formula & space group & case & theory & remark & computed minimum direct band gap [eV] & experiment \\
\hline
Sr2AsCl & R-3m & +3% biaxial strain in the (0001) plane, other dimensions held & DFT-HSE06 & - & 2.018 & - \\
MgAu2SiSSe3 & Cm & - & DFT (LDA) & - & 0.458 & - \\
In₂Ga₄AlP₇ & Imm2, no. 44 & - & DFT-HSE06 & - & 2.073 & - \\
BaCdH₂O₂At₂ & Cm, no. 8 & - & DFT (LDA) & - & 2.027 & - \\
cubic BaSnO3 & Pm-3m & - & DFT-PBEsol & - & 1.312 & smallest direct gap = 3.5 eV (cubic perovskite, approximate) \\
Ti2CN4 & P-3m1 & - & GW (G0W0 from r²SCAN) & - & 2.369 & - \\
InGa₂B₂P₅ & R3m, no. 160 & - & vdW-DF-cx & doubtful: the gap is so narrow that the bands may be crossed or inverted & 0.210 & - \\
gamma-GaSe & R3m & +1.5% shear strain between [11-20] and [1-100] & evGW@r²SCAN & - & 2.485 & unstrained GaSe (R3m): band gap = 2.0 eV \\
PbBr3 & C2/m & +2.25% shear strain between [100] and [010] & DFT-HSE06 & - & 2.890 & - \\
Cd₂AsBr & I4̄2d, no. 122 & - & DFT-r2SCAN & - & 1.043 & - \\
KAs₄O₆I & P6/mmm, no. 191 & - & vdW-DF3-opt2 & - & 2.798 & - \\
CsH₂N & Cm, no. 8 & (100) biaxial strain, ε_∥ = +2%, ε_⊥ = 0 & DFT-r2SCAN & - & 2.371 & - \\